Calculated properties

We ran r2SCAN meta-GGA on Hf3MoC4 in R-3m, #166 and found that its permittivity at 633 nm (ε1) is 0.18 and its permittivity at 633 nm (ε2) is 15.
When Sr2Pd4CuGa3 in P-4m2, #115 is calculated with r2SCAN meta-GGA, the reflectance (450 nm) is 49 %, the reflectance (550 nm) is 59 %, the reflectance (633 nm) is 66 % and the reflectance (650 nm) is 67 %.
When La10Bi3Te3 in P-62m is calculated with r2SCAN+rVV10, the bulk modulus is 57 GPa.
When TlS2IO8 in C2/m, #12 is calculated with r2SCAN meta-GGA, the mean Bader basin volume (Tl) is 30.0 Å³, the mean Bader basin volume (S) is 3.8 Å³, the mean Bader basin volume (I) is 25.9 Å³ and the mean Bader basin volume (O) is 16.8 Å³.
When Zr3Pd2N in Cmmm is calculated with r2SCAN meta-GGA, the resistivity times mean free path along worst axis is 19.8 ×10⁻¹⁶ Ω m².
When TlAgO2 in R-3m, #166 is calculated with r2SCAN meta-GGA, the resistivity times mean free path along worst axis is 147 ×10⁻¹⁶ Ω m².
When Ba3AlF9 in Pnma, #62 is calculated with r2SCAN meta-GGA, the calculated least direct gap is 7.67 eV.
When Ba4LuRe2O12 in R-3m is calculated with r2SCAN meta-GGA, the electrons per atom (filled shells, Re 5d) is 3.9, the band centre from the Fermi level (filled shells, Re 5d) is -7.03 eV, the electrons per atom (filled shells, O 2p) is 4.9 and the band centre from the Fermi level (filled shells, O 2p) is -4.63 eV.
When AgBi2CuO2Se2 in P-4m2, #115 is calculated with r2SCAN + SOC, the valence spin splitting is 7 meV and the conduction spin splitting is 0.00 meV.
We ran r2SCAN meta-GGA on ScCo4Sn4Ge2 in I-42m, #121 and found that its energy of formation is -0.13 eV/atom.
We ran r2SCAN+rVV10 on ordered Hg0.4Cd0.4Zn0.2Se in I-4m2, #119 and found that its distance to the next valence band is 0.00 eV.
We ran r2SCAN meta-GGA on Pt2Cu3Zn6 in P1, #1 and found that its nearest neighbours (Cu–Zn) is 2.56 Å and its nearest neighbours (Pt–Zn) is 2.60 Å.
When Tb3Ru4Si12 in Cmce, #64 is calculated with r2SCAN meta-GGA, the electrons per atom (filled shells, Tb 5d) is 2.3, the band centre from the Fermi level (filled shells, Tb 5d) is -3.73 eV, the electrons per atom (filled shells, Ru 4d) is 7.6, the band centre from the Fermi level (filled shells, Ru 4d) is -3.27 eV, the electrons per atom (filled shells, Si 3p) is 2.7 and the band centre from the Fermi level (filled shells, Si 3p) is -4.57 eV.
When Sr3Fe2O6 in R-3c is calculated with r2SCAN+U shifted to the HSE06 gap, the calculated onset above band gap is 0.72 eV, the onset of direct absorption at 10 per μm is 3.58 eV, the direct absorption at 589 nm is 0.00 per μm and the efficiency of an ideal solar cell 0.5 μm thick by direct absorption is 2.7 %.
We ran r2SCAN meta-GGA on HfCoP in P21/m, #11 and found that its energy of formation is -1.06 eV/atom.
We ran r2SCAN meta-GGA on Mg2Ge in P-62m, #189 and found that its shear modulus is 35.4 GPa, its Young's modulus is 88.4 GPa, its Poisson ratio is 0.25, its density is 3.38 g/cm³, its hydrostatic bulk modulus is 58.5 GPa and its universal anisotropy index is 0.19. In experiments on Mg2Ge (Fm-3m), the shear modulus is 46.9 GPa (single crystal, isotropic average of measured single-crystal elastic constants) and the bulk modulus is 54.6 GPa (Voigt average from measured stiffnesses). In experiments on Mg2Ge (antifluorite, Fm-3m), the density is 3.08 g/cm³.